HSE06 hybrid DFT gives Mn3Ni6PdPt2 (C2/m) (remark: doubtful: the cell isn't fully relaxed) a volume of 13.5 Å³ per atom.
r2SCAN meta-GGA predicts that Ag4Nb (I4/m) has a volume of 17.3 Å³ per atom.
r2SCAN+D3(BJ) predicts that NbS2 (R-3m) (-1.5% biaxial strain in the (0001) plane, other dimensions held) (remark: without LO-TO splitting) has a top optical phonon of 414 cm⁻¹. Experimentally, unstrained NbS2 (3-layer polytype, R3m) has a highest zone-centre phonon of 450 cm⁻¹ (Raman spectroscopy).
HSE06+D3(BJ) gives PtSSe (P2/m) (remark: doubtful: it relaxed to a cell whose proportions differ from the given one's by over 8%) a volume of 18.2 Å³ per atom.
PET-MAD-S 1.6 (machine-learned potential) predicts that BiF6K (P312) has a shear modulus (Hill average) of 5.06 GPa, a Young's modulus (Hill average) of 13.29 GPa, an elastic constant C11 of 16.15 GPa, an elastic constant C12 of 7.58 GPa, an elastic constant C13 of 9.35 GPa and an elastic constant C33 of 25.51 GPa.
PET-MAD-S 1.6 (machine-learned potential) predicts that CdCsP (P4/nmm) has an elastic constant C44 of 15.46 GPa, a Poisson's ratio (Hill average) of 0.218, a longitudinal speed of sound in a polycrystal of 2.970 km/s, a transverse speed of sound in a polycrystal of 1.784 km/s and an elastic Debye temperature of 189.6 K.
r2SCAN meta-GGA predicts that Pd2PtTi (P4/mmm) has a density of 12.75 g/cm³, a mean distance to the nearest neighbour of 2.740 Å, a lattice constant a of 3.874 Å, a lattice constant c of 3.956 Å and a mean distance from the Ti site to its 12 nearest neighbours of 2.759 Å.
DFT-LDA predicts that BaCa2O2SrTe2 (P3m1) (biaxially strained by +3.6% in the (0001) plane) has a theoretical band gap of 2.15 eV.
AM05 gives stannite-type CoCu2S4Sn (remark: not the ground state; doubtful: it includes the strain energy of another functional's geometry) an energy of formation of -0.25 eV per atom.
DFT-LDA gives C2FeN2S2 (C2/m) (uniaxial [100] strain of +1.5%) (remark: not the ground state) a density of states within about 0.2 eV of the Fermi level of 0.641 states/eV per atom, a spin polarisation near the Fermi level of -82.12 % and a largest spin moment on one atom of 3.355 μB. In experiments on unstrained C2FeN2S2 (C2/m), the ordered moment is 4.95 μB (for Fe, 10 K, neutron powder diffraction).
DD-RSH-CAM predicts that Cs4SeS5 (Cm) has a theoretical band gap of 3.39 eV.
HSE06 hybrid DFT gives Si3GeS4Se4 (P1) an energy of formation of -0.54 eV per atom.
GGA-PBEsol gives Heusler Co2FeGe (uniaxially strained by +2.4% along [110], zero transverse strain) a net moment of 1.37 μB per atom. Experimentally, unstrained Co2FeGe (Fm-3m) has a saturation moment per atom of 1.42 μB (polycrystal, saturation magnetisation at 5 K).
DFT-LDA predicts that AlGaO3 (Cm) (remark: doubtful: it includes the strain energy of another functional's geometry) has an energy of formation of -2.73 eV per atom.
DFT-LDA predicts that Ac4BrClN2O2 (Cm) has a mean electron mass of 0.31 electron masses.
r2SCAN meta-GGA predicts that TiNb2Mo3 (Cmm2) has a lowest optical phonon at the zone centre (negative if imaginary) of 64.96 cm⁻¹.